Computed values

Task: estimate the r2SCAN result for ZrNiZn₃ [P1̄].
Answer: a-axis lattice constant 4.001 Å, length of lattice vector b 5.946 Å and lattice constant c 6.443 Å

Q: What does HSE06 give for a (110)-oriented CaPtZn₃ surface [Cmcm] (d_slab = 20.5 Å)?
A: The calculated E_gap is 0.00 eV.

Task: estimate the PBEsol result for Ag2Fe2Rh8Al3Ga [I4/mmm].
Answer: bulk modulus K 209 GPa

Task: estimate the HSEsol result for a (010)-oriented α-RuP₄ surface (d_slab = 7.0 Å) (remark: doubtful: it includes the strain energy of another functional's geometry).
Answer: surface energy σ 2.21 J/m^2

Task: estimate the PBEsol+DMFT result for an In atom occupying a Mg lattice site (InMg) in MgCo₂P₂ [I4/mmm] (on 1 of 5 sublattice sites).
Answer: largest screened d-shell local moment in the paramagnetic phase 0.194 μB and largest instantaneous d-shell magnetic moment 1.347 μB

Q: What does r2SCAN give for the (10-10) surface of Hf6Si2P [P-62m] (18.6 Å film)?
A: The WF is 3.95 eV.

Task: estimate the HISS result for NbRuCo₄ [F4̄3m].
Answer: mean density of states in a window of roughly ±0.4 eV centred on E_F 0.568 states/eV per atom, spin polarization near the Fermi level -36.17 % and largest atomic spin magnetic moment 1.975 μB

Q: What does PBEsol give for a (112̄0)-oriented Fe₂PtNi surface [R3̄m] (d_slab = 7.8 Å)?
A: The mean density of states in a window of roughly ±0.2 eV centred on E_F is 0.956 states/eV per atom, the spin polarization near the Fermi level is -62.60 % and the largest atomic spin magnetic moment is 3.001 μB.

Task: estimate the r2SCAN+rVV10 result for a (112̄0)-oriented InMnVF₆ surface [P312] (d_slab = 5.5 Å).
Answer: E_vac − E_CBM 3.37 eV

Task: estimate the r2SCAN result for a neutral Zr-site vacancy (VZr) (site 1 of 3) in Zr₆TiC₇ [R3̄m] (42-site supercell).
Answer: mean density of states in a window of roughly ±0.4 eV centred on E_F 0.257 states/eV per atom

Task: estimate the AM05 result for Ti5TaIr2 [P-4m2].
Answer: mean density of states in a window of roughly ±0.4 eV centred on E_F 1.183 states/eV per atom

Task: estimate the HSE06+D3(BJ) result for BaV₂F₁₂ [P1].
Answer: calculated E_gap 4.98 eV

Task: estimate the revPBE0 result for Cu substituting for Ni in MgNiO2 [Pmmm] (1 in 8) (remark: doubtful).
Answer: calculated widest gap in the density of states around E_F 3.303 eV and calculated HOMO-LUMO energy gap ΔE_HL 3.303 eV

Task: estimate the PBEsol result for a (10-11) film of IrPd2Sn4 (about 11 Å thick (on the ordered crystal's own axes), with Pb for the outermost Sn).
Answer: mean NN distance 2.671 Å, distance between the outermost atomic planes 9.544 Å and distance from a substituted site to the nearest host atom in the film 2.737 Å

Q: What does r2SCAN give for the (001) surface of ZrIr2Si [Cmcm] (6.9 Å film)?
A: The mean NN distance is 2.392 Å, the film thickness (nucleus to nucleus) is 5.860 Å and the minimum nearest-neighbour distance is 2.263 Å.

Task: estimate the PBEsol result for Ba₃InSb₂O₉ [P3̄m1].
Answer: E_f -2.18 eV per atom

Q: What does r2SCAN give for Te substituting for Sb in In5NAs3Sb [R3m] (1 in 4)?
A: The mean density of states in a window of roughly ±0.4 eV centred on E_F is 0.071 states/eV per atom.

Task: estimate the HSE06 result for a neutral Sn vacancy in SnGe5 [P-3m1] (36-atom cell).
Answer: mean density of states in a window of roughly ±0.4 eV centred on E_F 0.146 states/eV per atom

Q: What does MACE-MPA-0 (machine-learned potential) give for CaMgHg₂Zn₃S₇ [Cm]?
A: The volume is 23.9 A^3/atom.

Task: estimate the PBEsol result for Hf2TaRu [P4/mmm].
Answer: lowest optical phonon frequency at Γ (imaginary shown as negative) 99.80 cm⁻¹

Task: estimate the HISS+SOC result for Cu₂InGaSe₂Te₂ [C2].
Answer: calculated min. direct gap 1.194 eV

Q: What does r2SCAN give for the (11-20) surface of CaRuO3 [R-3c] (11.0 Å film)?
A: The mean density of states in a window of roughly ±0.2 eV centred on E_F is 0.260 states/eV per atom, the spin polarization near the Fermi level is -99.26 % and the largest atomic spin magnetic moment is 1.207 μB.

Task: estimate the r2SCAN+SOC result for antifluorite Rb₂O.
Answer: volume 25.6 A^3/atom
As measured, Rb2O (Fm-3m) has a volume of 25.52 Å³/atom (diffraction).

Q: What does HSE06 give for a (001)-oriented TiGe surface [Cmcm] (d_slab = 12.8 Å)?
A: The calculated E_gap is 0.00 eV.